First-principles data

| formula | space group | measured | method | mean atomic volume [Å³ per atom] |
|---|---|---|---|---|
| MgScNi | Cmcm, orthorhombic | - | DFT (PBEsol) | 18.3 |
| Cu4ZrS4 | I-42m | - | MACE-MPA-0 (machine-learned potential) | 18.7 |
| rutile (TiO₂) | - | volume 10.40 Å³/atom (diffraction) | DFT (PBEsol) | 10.4 |
| IrBiS | P2₁3, cubic | - | DFT (PBEsol) | 19.3 |
| NbPdSi | P-62m | - | DFT (PBEsol) | 14.9 |
| KHgSe | C2/m, monoclinic | - | r2SCAN meta-GGA | 31.0 |
| Sb4O7 | P-1 | - | DFT (PBEsol) | 14.4 |
| CoCuInBi | Pmn21 | - | r2SCAN+rVV10 | 17.4 |